Calculated properties

* InSiTe3 (#148): r2SCAN+rVV10 calculated density 5.58 g/cm3, E_hull (compound itself excluded from the hull) -52 meV/atom, cohesive energy (E_coh) 3.29 eV per atom
* K2Li2TiSe4 (#21): r2SCAN magnetization M 0.00 μ_B/atom
* MgNiGa (Imma): PBEsol, quasi-harmonic to first order average linear thermal expansion coefficient at 300 K (PBEsol) 15.3 ×10⁻⁶ K⁻¹, PBEsol mean coefficient of linear thermal expansion (CLTE) between 300 and 1000 K 16.2 ×10⁻⁶ K⁻¹, average Grüneisen parameter at 300 K (PBEsol) 1.80, PBEsol thermal pressure coefficient at 300 K 4.86 MPa/K
* BaMn2Bi2 (#164): r2SCAN electron effective mass 0.66 m_0
* BN (F-43m): r2SCAN+D4 static ε_r 6.9; vs experiment: static permittivity = 7.1 (300 K, infrared reflectivity)
* RbBr2F (#63): G0W0 with spin-orbit coupling calculated VBM–CBM gap 4.58 eV
* CrS (#131): r2SCAN electron DOS mass 2.72 m_0, electron effective mass in the lightest direction 0.48 m_0, electron effective mass in the heaviest direction 0.74 m_0, energy separation to the next conduction band at the CBM 0.00 eV, hole density-of-states effective mass 9.71 m_0, minimum eigenvalue of the hole effective-mass tensor 3.39 m_0
* Li2MgPt4Zn (#123): r2SCAN calculated density 13.15 g/cm3, E_hull (compound itself excluded from the hull) 55 meV/atom, cohesive energy (E_coh) 4.29 eV per atom, N(E_F) 0.28 per eV per atom
* K2Sr2ThO5 (#12): r2SCAN, Reuss's bound at 300 K r2SCAN Reuss-averaged bulk modulus at 300 K 68.3 GPa
* Th2In (#194): r2SCAN calculated density 10.54 g/cm3, cohesive energy (E_coh) 4.99 eV per atom, N(E_F) 1.448 per eV per atom
* β-Ca(BH4)2 (#84): HSE06 calculated VBM–CBM gap 6.58 eV
* BiSn3Se4Br (#8): r2SCAN electronic part of the relative permittivity (ε_el) 17.82
* Pa3Sb4 (#220): r2SCAN (remark: the magnetic order is undecided) largest local moment 0.88 μ_B, magnetic polarization J 0.18 T, absolute DOS spin polarization at E_F 98 %, energy change from FM to the most stable non-FM ordering 2 meV per magnetic atom
* Se2Cl2 (P2/c): r2SCAN+D4 calculated VBM–CBM gap 2.09 eV
* NaLi3(BF4)4 (#10): PBEsol electronic part of the relative permittivity (ε_el) 1.83, lowest zone-centre optical mode frequency -29 1/cm, wavenumber of the highest vibrational mode at the Brillouin zone center with TO–LO splitting 1178 1/cm
* CaSc2S4 (#62): r2SCAN atomic volume 20.9 Å³ per atom; vs experiment: volume = 20.63 Å³/atom (diffraction)
* NaAlSiO4 (#1), ISPIN = 1: r2SCAN+rVV10 calculated density 2.46 g/cm3, cohesive energy (E_coh) 5.99 eV per atom; vs experiment: NaAlSiO4 (nepheline, P63): density = 2.62 g/cm³
* α-Bi2O2(SeO3) (Aem2): r2SCAN atomic volume 16.2 Å³ per atom; vs experiment: volume = 15.91 Å³/atom (293 K, diffraction)
* TlPb2Se2F (#156): r2SCAN with spin-orbit coupling r2SCAN Rashba coefficient α_R at the valence band maximum 1.67 eV Å, valley splitting at the valence band maximum (r2SCAN) 0.000 meV
* Ba2MgGa3 (#8): r2SCAN, from the optical spectrum free-carrier plasma frequency ω_p 2.85 eV
* SrLaAlO4 (#107): r2SCAN calculated density 5.94 g/cm3, E_hull (compound itself excluded from the hull) -10 meV/atom, cohesive energy (E_coh) 6.40 eV per atom; vs experiment: SrLaAlO4 (tetragonal, I4/mmm): density = 5.93 g/cm³
* WP (#187): phonons alone in r2SCAN, at 300 K electron λ_mfp (300 K, r2SCAN) 10.7 nm
* K2AuSb (#63): r2SCAN+rVV10 magnetization M 0.00 μ_B/atom
* ScMoC2 (#63): r2SCAN, from the Fermi surface ⟨ħω_p⟩ 2.25 eV
* YZn2Al6P8 (#156): r2SCAN calculated density 3.08 g/cm3, E_hull (compound itself excluded from the hull) 60 meV/atom, cohesive energy (E_coh) 4.01 eV per atom, N(E_F) 0.07 per eV per atom
* MgAg6Sn (#187): r2SCAN calculated density 9.05 g/cm3, E_hull (compound itself excluded from the hull) 30 meV/atom, cohesive energy (E_coh) 2.81 eV per atom, N(E_F) 0.33 per eV per atom
* NaLiO2 (#194): r2SCAN+rVV10 atomic volume 9.9 Å³ per atom
* Sc3Ir4In (Im-3m): r2SCAN ΔE_f -0.93 eV per atom
* BaHgO2 (#194): HSE06 (remark: without LO-TO splitting) top zone-centre optical mode 727 1/cm
* Mg(ClO2)2 (#68): HSE06 calculated lowest direct bandgap 4.29 eV
* ZnRh2O4 (#227): evGW0 calculated VBM–CBM gap 2.57 eV; vs experiment: band gap = 2.1 eV (normal spinel, approximate value, ligand-field gap)
* HfMo2O8 (#164): r2SCAN magnetization M 0.00 μ_B/atom